HSEsol predicts that Cd₂MgSTe₂ (No. 156) has a calculated band gap of 1.20 eV.

HSE gives BiBa₂KO₅(010) (No. 71) (12.9 Å slab) a calculated band gap of 2.47 eV.

HSE gives NbTa₃C₂N₂(112̄0) (No. 187) (6.0 Å slab) a calculated band gap of 0.00 eV.

HSE gives Sn₆AuPd₈(101̄1) (No. 148) (12.4 Å slab) a calculated band gap of 0.00 eV.

rVV10 predicts that a two-dimensional structure of SnGaBiTe (No. 160) (2-layer) has a calculated band gap of 0.00 eV.

r²SCAN+rVV10 gives CoMn₄Ti₅(110) (No. 123) (6.2 Å slab) (remark: doubtful) a calculated band gap of 0.00 eV.

HSEsol predicts that the (100) surface of ZnTe (Pmmn) (8.6 Å film) has a calculated band gap of 2.60 eV. In experiments on bulk ZnTe (F-43m), the band gap is 2.26 eV (298 K).

HSEsol gives a two-dimensional structure of SnMgSi₂O₆ (No. 146) (1-layer slab) a calculated band gap of 4.65 eV.

r²SCAN gives InCuCoNb (No. 216) a calculated band gap of 0.15 eV.

rVV10 predicts that PbI2 (P3m1) has a calculated band gap of 1.97 eV. When PbI2 (P-3m1) is measured, the band gap is 2.32 eV (298 K, direct).

HISS gives In5P2As3 (I-4m2) a calculated band gap of 1.07 eV. When In5P2As3 (alloy, F-43m) is measured, the band gap is 0.79 eV (film, 77 K, photoluminescence).

GGA-PBEsol gives Zr₆C₂N(101) (No. 136) (9.5 Å slab) a calculated band gap of 0.00 eV.

HSE gives IrCsS₂(112̄0) (No. 194) (9.4 Å slab) a calculated band gap of 1.34 eV.

r²SCAN predicts that SnAu₃In(100) (No. 59) (11.1 Å slab) has a calculated band gap of 0.00 eV.

HSEsol gives Al₂InP₂As(010) (No. 8) (10.0 Å slab) a calculated band gap of 1.70 eV.

HSE06+D3 predicts that a two-dimensional structure of strontium hydride iodide (SrHI) (No. 129) (1-layer slab) has a calculated band gap of 4.98 eV.

r²SCAN+rVV10 predicts that AlFe₂ (No. 141) has a calculated band gap of 0.00 eV.

DFT-LDA predicts that HgNaPS₄(100) (No. 82) (6.3 Å slab) has a calculated band gap of 2.15 eV.

r²SCAN gives Zn₆NiIrBa₂(112̄0) (No. 166) (13.2 Å slab) a calculated band gap of 0.00 eV.

r²SCAN gives barite-type TlO₄Cl(001) (3.7 Å slab) a calculated band gap of 5.09 eV.

GGA-PBEsol gives Fe₄Mo (No. 2) a calculated band gap of 0.00 eV.

HSE gives NiKCs₃O₄ (No. 8) a calculated band gap of 1.54 eV.

DFT-LDA gives a (112̄0)-oriented film of ZnRh₂Sr (thickness: approx. 11 Å, indexing: ordered cell, substitution: Co for outermost Rh) a calculated band gap of 0.00 eV.

HSE12 gives ordered In₀.₈Al₀.₂N(100) (No. 119) (3.4 Å slab) (remark: doubtful: the cells may differ in a second way, such as a distortion that only some of them made, so their differences needn't come from the stated change) a calculated band gap of 2.27 eV.